Simulation summary

At the PBE0 level, Tl4Ga4S3Se5 (P3m1) (-1% biaxial strain in the (0001) plane) shows a calculated lowest direct bandgap of 1.485 eV.

At the PBE+D4 level, orthorhombic AlB3N4 (#44) shows a calculated lowest direct bandgap of 3.116 eV.

According to GGA-PBEsol, rock-salt gallium nitride (#225) has a calculated lowest direct bandgap of 2.390 eV. In the lab, GaN (wurtzite, P63mc) shows a band gap of 3.5 eV.

According to PBE+D3(BJ), trigonal In4Te2SeS (#156) (biaxially strained by +4.5% in the (0001) plane) (remark: doubtful: the gap is so narrow that the bands may be crossed or inverted) has a calculated lowest direct bandgap of 0.109 eV.

According to HSE06@PBE, rhombohedral NaAsSSe (#160) (keeping the NaSbSSe lattice) has a calculated lowest direct bandgap of 1.950 eV.

At the HSE level, rhombohedral aluminum carbide (#166) shows a calculated lowest direct bandgap of 2.938 eV.

At the GGA-PBEsol level, ZnIn2Se4 (I-4) (-1% biaxial strain in the (001) plane) shows a calculated lowest direct bandgap of 0.899 eV. Experimentally, unstrained ZnIn2Se4 (thiogallate, I-4) has a smallest direct gap of 1.82 eV (300 K, optical).

At the HSE06@PBE level, monoclinic ordered In0.5Ga1.5O3 (#8) (under 9 GPa) shows a calculated lowest direct bandgap of 3.770 eV. In experiments on In0.5Ga1.5O3 (alloy, monoclinic beta-Ga2O3 type (dominant), C2/m), the band gap is 4.55 eV (film).

According to HSE06@PBE, KI (Pm-3m) (+2.4% biaxial strain in the (110) plane, other dimensions held) has a calculated lowest direct bandgap of 4.532 eV. When unstrained KI (rock salt, Fm-3m) is measured, the band gap is 6.34 eV (mostly low-temperature values).

According to HSE06@PBE, trigonal W2Mo2SeTe7 (#156) has a calculated lowest direct bandgap of 1.214 eV.

At the DFT-LDA level, ScInGaN3 (Cm) shows a calculated lowest direct bandgap of 1.421 eV.

At the DFT-LDA level, Ca3AsI3 perovskite shows a calculated lowest direct bandgap of 1.120 eV.

At the GW (G0W0 from PBE) level, SiGeO4 (Cmmm) shows a calculated lowest direct bandgap of 5.370 eV.

According to TPSS, orthorhombic TiSO5 (#62) has a calculated lowest direct bandgap of 2.168 eV.

At the GW (G0W0 from PBE) level, macedonite (lead titanate) ((001) plane strained biaxially by +3%, remaining dimensions unchanged) shows a calculated lowest direct bandgap of 3.704 eV.

At the MS2 level, orthorhombic CsGeBr2I (#38) shows a calculated lowest direct bandgap of 0.937 eV.